DFT results

In the lab, unstrained Na2SO4 (Fddd) shows a volume of 12.67 Å³/atom (diffraction). According to r²SCAN, thenardite (Na2SO4) in Fddd (-1.5% (001) biaxial strain) has a volume of 12.0 Å³/atom.

According to r²SCAN, hafnium titanium iridium silicide (Hf2TiIrSi4) in Pm (-1.5% [010] uniaxial strain) has a volume of 15.5 Å³/atom.

As measured, unstrained AuCu (P4/mmm) has a volume of 14.39 Å³/atom (diffraction). According to EAM (force field), L10 AuCu in P4/mmm (-1% (001) biaxial strain) (remark: doubtful: it relaxed to a cell whose proportions differ from the given one's by over 8%) has a volume of 14.4 Å³/atom.

At the PBEsol level, cobalt nickel silicide (CoNi2Si6) in Immm (-1% [010] uniaxial strain) shows a volume of 12.7 Å³/atom.

In experiments on Mg3Sb2 (P-3m1), the volume is 26.18 Å³/atom (diffraction). According to r²SCAN, magnesium antimonide (Mg3Sb2) in Pn-3m has a volume of 29.0 Å³/atom.

At the PBE level, chalcopyrite MgSiN2 (under an applied pressure of 7.5 GPa) shows a volume of 10.4 Å³/atom.

According to MEAM (force field), MnFe4 in I4/mmm (+2% biaxial strain in the (001) plane) (remark: doubtful: it relaxed to a cell whose proportions differ from the given one's by over 8%) has a volume of 12.0 Å³/atom.

Experimentally, AgCuS (Pmc21) at ambient pressure has a volume of 17.63 Å³/atom (120 K, diffraction). According to SevenNet-0 (machine-learned potential), silver copper sulfide (AgCuS) in P4/nmm (under an applied pressure of 12 GPa) has a volume of 14.6 Å³/atom.